First-principles data

AgPtF₄ (I4/mcm) by r2SCAN shifted to the HSE06 gap => long-wavelength index of refraction 2.34, electronic part of the relative permittivity (εel) 5.50, real refractive index (589 nm) 2.59, birefringence in the long-wavelength limit 0.280, optical birefringence at 589 nm 0.283, direct absorption onset at α = 1 μm⁻¹ 1.52 eV
C5H10CuO6 (P21) by r2SCAN+rVV10 shifted to the HSE06 gap => long-wavelength index of refraction 1.60, electronic part of the relative permittivity (εel) 2.56, real refractive index (589 nm) 1.61, birefringence in the long-wavelength limit 0.089, optical birefringence at 589 nm 0.092, Abbe number Vd 55
CsAgSiO3 (C2/m) by r2SCAN shifted to the HSE06 gap => long-wavelength index of refraction 1.67, electronic part of the relative permittivity (εel) 2.80, real refractive index (589 nm) 1.70, birefringence in the long-wavelength limit 0.099, optical birefringence at 589 nm 0.121, Abbe number Vd 30
SrAg₂GeS₄ (Pmn2₁) by r2SCAN+rVV10 shifted to the HSE06 gap => long-wavelength index of refraction 2.38, electronic part of the relative permittivity (εel) 5.66, real refractive index (589 nm) 2.53, birefringence in the long-wavelength limit 0.113, optical birefringence at 589 nm 0.120, direct absorption onset at α = 1 μm⁻¹ 2.83 eV
RbAgCdBr4 (P21/m) by r2SCAN+rVV10 shifted to the HSE06 gap => long-wavelength index of refraction 1.86, electronic part of the relative permittivity (εel) 3.47, real refractive index (589 nm) 1.91, birefringence in the long-wavelength limit 0.048, optical birefringence at 589 nm 0.048, Abbe number Vd 25
CsHF (I4/mmm) by r2SCAN+rVV10 shifted to the HSE06 gap => long-wavelength index of refraction 1.48, electronic part of the relative permittivity (εel) 2.18, real refractive index (589 nm) 1.49, birefringence in the long-wavelength limit 0.035, optical birefringence at 589 nm 0.037, Abbe number Vd 72
CaEuI₄ (P2/m) by r2SCAN+rVV10 shifted to the HSE06 gap => long-wavelength index of refraction 1.86, electronic part of the relative permittivity (εel) 3.47, real refractive index (589 nm) 1.91, birefringence in the long-wavelength limit 0.039, optical birefringence at 589 nm 0.054, Abbe number Vd 21
CuCoGaO4 (Imma) by r2SCAN+U shifted to the HSE06 gap => long-wavelength index of refraction 2.57, electronic part of the relative permittivity (εel) 6.58, real refractive index (589 nm) 3.76, birefringence in the long-wavelength limit 0.192, optical birefringence at 589 nm 1.224, direct absorption onset at α = 1 μm⁻¹ 1.88 eV
Ba₂SrO₃ (P3̄m1) by r2SCAN shifted to the HSE06 gap => long-wavelength index of refraction 1.90, electronic part of the relative permittivity (εel) 3.60, real refractive index (589 nm) 1.94, birefringence in the long-wavelength limit 0.001, optical birefringence at 589 nm 0.002, Abbe number Vd 29
USbSe₄ (C2/m) by r2SCAN+rVV10 shifted to the HSE06 gap => long-wavelength index of refraction 3.23, electronic part of the relative permittivity (εel) 10.4, real refractive index (589 nm) 3.92, birefringence in the long-wavelength limit 0.745, optical birefringence at 589 nm 1.207, direct absorption onset at α = 1 μm⁻¹ 1.33 eV
PbCu(HF₂)F₄ (P1̄) by r2SCAN shifted to the HSE06 gap => long-wavelength index of refraction 1.84, electronic part of the relative permittivity (εel) 3.39, real refractive index (589 nm) 2.05, birefringence in the long-wavelength limit 0.482, optical birefringence at 589 nm 0.854, direct absorption onset at α = 1 μm⁻¹ 2.39 eV
Ti₄O₇ (P1) by r2SCAN+U shifted to the HSE06 gap => long-wavelength index of refraction 2.68, electronic part of the relative permittivity (εel) 7.20, real refractive index (589 nm) 1.91, birefringence in the long-wavelength limit 0.426, optical birefringence at 589 nm 0.843, direct absorption onset at α = 1 μm⁻¹ 1.29 eV
hollandite TiO₂ by r2SCAN shifted to the HSE06 gap => long-wavelength index of refraction 2.17, electronic part of the relative permittivity (εel) 4.70, real refractive index (589 nm) 2.25, birefringence in the long-wavelength limit 0.198, optical birefringence at 589 nm 0.220, Abbe number Vd 20; vs measured: TiO2 (P42/mnm): electronic permittivity = 6.34 (average over crystal directions); TiO2 (anatase, I41/amd): refractive index = 2.55 (powder); TiO2 (phase not stated): size of the birefringence = 0.287 (single crystal)
cubic Mg₃As₂ (Ia3̄) by r2SCAN shifted to the HSE06 gap => long-wavelength index of refraction 2.68, electronic part of the relative permittivity (εel) 7.17, real refractive index (589 nm) 2.97, direct absorption onset at α = 1 μm⁻¹ 2.45 eV, theoretical absorption edge offset above Eg 0.40 eV, direct absorption onset at α = 10 μm⁻¹ 3.39 eV
C4H12CuN10O2 (P21/c) by r2SCAN+rVV10 shifted to the HSE06 gap => long-wavelength index of refraction 1.63, electronic part of the relative permittivity (εel) 2.66, real refractive index (589 nm) 1.65, birefringence in the long-wavelength limit 0.108, optical birefringence at 589 nm 0.111, Abbe number Vd 54
Ba6AsP2N (P21/c) by r2SCAN+rVV10 shifted to the HSE06 gap => long-wavelength index of refraction 2.78, electronic part of the relative permittivity (εel) 7.71, real refractive index (589 nm) 3.58, birefringence in the long-wavelength limit 0.082, optical birefringence at 589 nm 0.278, direct absorption onset at α = 1 μm⁻¹ 1.59 eV